How well do first-principles methods describe Mn7C3 (Pnma)?

Formation energy. Measurements give -112.2 kJ/mol, or -0.1163 eV/atom (formation enthalpy, 298 K). Calculations give 0.009 eV/atom with r2SCAN meta-GGA.

Volume. Measurements give 9.46 Å³/atom (298 K, diffraction) and 9.47 Å³/atom (diffraction). Calculations give 10.23 Å³/atom with r2SCAN meta-GGA.

Density. Measurements give 7.35 g/cm³ (X-ray density). Calculations give 6.83 g/cm³ with r2SCAN meta-GGA.